Calculated properties

CoMnB (Fmmm) was studied in revPBE, where its magnetic moment per atom equals 0.7 μB/atom.
A (100)-oriented surface of Zr3ScSi4 (Imm2) (5.7 Å slab) was studied in PET-MAD-S 1.6 (machine-learned potential), where its γ_surf equals 2.3 J m-2.
Within PW91, a (001)-oriented surface of elemental sodium (Pm-3n) (7.5 Å slab) (remark: doubtful: it includes the strain energy of another functional's geometry) is found to have a γ_surf of 0.2 J m-2. Experimentally, Na (Im-3m) has a mean surface energy of 0.28 J/m².
Within DFT-LDA, a (010) film of Al2Ti (around 12 Å in thickness) is found to have a D(E) averaged from about 0.2 eV below to about 0.2 eV above EF of 0.474 states/eV per atom.
Within DFT (PBEsol), selenium substituting for tellurium (Se_Te) in mercury(II) telluride (P3221) (1 out of 12) (remark: doubtful: it includes the strain energy of another functional's geometry) is found to have a substitutional energy of -0.2 eV.
Within r2SCAN meta-GGA, CoCdC2O6 (R-3) is found to have a magnetic moment per atom of 0.3 μB/atom.
A (001)-oriented surface of stannic sulfide (Fd-3m) (5.2 Å slab) was studied in DFT (PBE), where its ionisation energy equals 5.6 eV. As measured, SnS2 (2H polytype, hexagonal layered, P-3m1) has an ionisation energy of 6.44 eV (single crystal, (001) face, 300 K, XPS valence band and secondary electron cut-off).
Within DFT (PBEsol), a (010)-oriented surface of AlGaSe3 (Cm) (3.8 Å slab) is found to have an EA of 4.3 eV.
Neutral scandium on the yttrium site (Sc_Y) (7-fold site) in Y2Sc4O9 (R3) (vs. pure elements, 60 atoms/cell) was studied in DFT (PBEsol), where its ΔEf equals 0.2 eV.
zircon-type yttrium orthoarsenate was studied in DFT-LDA, where its volume per atom equals 13 A^3/atom. Experiment gives it a volume of 12.40 Å³/atom (diffraction).
Within HSE06 hybrid DFT, CuCs2F6 (Fm-3m) is found to have a largest single-site spin moment (m_max) of 0.677 Bohr magnetons.
ordered MgSn1.5Ge1.5O4 (Pm) was studied in WC (remark: doubtful: the cell and its end members may not have kept one structure), where its mixing energy relative to MgSn3O4 and MgGe3O4 in the P21/m structure equals 5.157 meV/atom.